Computed values

Q: What does DFT-r2SCAN give for monoclinic Ag₆Zn₂Al intermetallic [#15]?
A: The atomic volume is 16.4 Å³/atom.

Q: What does r²SCAN+rVV10 give for triclinic C₅H₉NO₆P₂S [#2]?
A: The atomic volume is 9.6 Å³/atom.
In the lab, it shows a volume of 9.87 Å³/atom (193 K, diffraction).

Q: What does r²SCAN+rVV10 give for Ba4NTe [C2/c]?
A: The atomic volume is 45.7 Å³/atom.

Task: estimate the DFT-r2SCAN result for cubic YNbRu₂ intermetallic [#225].
Answer: atomic volume 17.3 Å³/atom

Task: estimate the DFT-r2SCAN result for monoclinic MgPdGa₆ intermetallic [#12].
Answer: atomic volume 17.8 Å³/atom

Task: estimate the DFT-r2SCAN result for tetragonal ScHf₄Rh₅ intermetallic [#123].
Answer: atomic volume 17.1 Å³/atom

Q: What does DFT-r2SCAN give for cubic vanadium iridium arsenide (V₆IrAs) [#200]?
A: The atomic volume is 13.3 Å³/atom.

Q: What does DFT-r2SCAN give for hexagonal Sc₃Ir₂PdSn₃ intermetallic [#189]?
A: The atomic volume is 18.7 Å³/atom.

Q: What does DFT-r2SCAN give for orthorhombic NbCaO₂N [#26]?
A: The atomic volume is 12.4 Å³/atom.

Task: estimate the DFT-r2SCAN result for tetragonal MgHf₄Rh₅ intermetallic [#123].
Answer: atomic volume 16.8 Å³/atom

Task: estimate the DFT-r2SCAN result for Ti2Ir9Zn [P4/mmm].
Answer: atomic volume 14.2 Å³/atom

Q: What does DFT-r2SCAN give for V5Ge3C [P63/mcm]?
A: The atomic volume is 12.7 Å³/atom.

Q: What does DFT-r2SCAN give for hexagonal ordered TiPtGa₀.₅Al₀.₅ [#187]?
A: The atomic volume is 15.3 Å³/atom.

Q: What does DFT-r2SCAN give for orthorhombic Y₂Pd₃Ga₄ intermetallic [#64]?
A: The atomic volume is 18.0 Å³/atom.

Q: What does DFT-r2SCAN give for tetragonal TaNiPtCu intermetallic [#119]?
A: The atomic volume is 13.6 Å³/atom.

Q: What does DFT-r2SCAN give for Y2Ni3Zn [P63/mmc]?
A: The atomic volume is 15.9 Å³/atom.

Q: What does DFT-r2SCAN give for tetragonal AgBF₄Cl [#129]?
A: The atomic volume is 16.1 Å³/atom.

Q: What does DFT-r2SCAN give for V2CrCo [P4/mmm]?
A: The atomic volume is 12.1 Å³/atom.

Task: estimate the DFT-r2SCAN result for monoclinic K₃MoO₇P [#12].
Answer: atomic volume 15.4 Å³/atom
In experiments on it, the volume is 15.26 Å³/atom (293 K, diffraction).

Task: estimate the r²SCAN+rVV10 result for triclinic RbBrCl₄ [#2].
Answer: atomic volume 30.9 Å³/atom

Q: What does DFT-r2SCAN give for monoclinic VCo₂Ni₂ intermetallic [#12]?
A: The atomic volume is 11.0 Å³/atom.

Q: What does DFT-r2SCAN give for monoclinic potassium bismuth indium oxide (K₂BiInO₄) [#10]?
A: The atomic volume is 16.0 Å³/atom.

Task: estimate the DFT-r2SCAN result for rhombohedral lead mercury uranium oxide (PbHg₂UO₆) [#148].
Answer: atomic volume 15.7 Å³/atom

Task: estimate the DFT-r2SCAN result for orthorhombic Y₂CoNiGa₄ intermetallic [#38].
Answer: atomic volume 17.2 Å³/atom

Task: estimate the DFT-r2SCAN result for monoclinic CsHS₂O₆F₂ [#15].
Answer: atomic volume 15.9 Å³/atom

Task: estimate the DFT-r2SCAN result for tetragonal VFe₆Sn intermetallic [#123].
Answer: atomic volume 12.9 Å³/atom

Q: What does r²SCAN+rVV10 give for tetragonal cesium lithium sulfide (CsLiS) [#129]?
A: The atomic volume is 25.4 Å³/atom.

Task: estimate the DFT-r2SCAN result for tetragonal yttrium rhenium silicide (Y₂Re₃Si₅) [#128].
Answer: atomic volume 16.5 Å³/atom

Task: estimate the r²SCAN+U result for LuNpO3 [Pnma].
Answer: atomic volume 14.3 Å³/atom

Task: estimate the r²SCAN+rVV10 result for Rb2Ag2HfTe4 [C222].
Answer: atomic volume 34.2 Å³/atom

Q: What does DFT-r2SCAN give for orthorhombic yttrium platinum germanide (Y₃Pt₇Ge₂) [#65]?
A: The atomic volume is 18.6 Å³/atom.

Q: What does DFT-r2SCAN give for orthorhombic lithium silicide (Li₁₃Si₄) [#55]?
A: The atomic volume is 15.6 Å³/atom.
In the lab, Li13Si4 (Pbam) shows a volume of 15.83 Å³/atom (diffraction).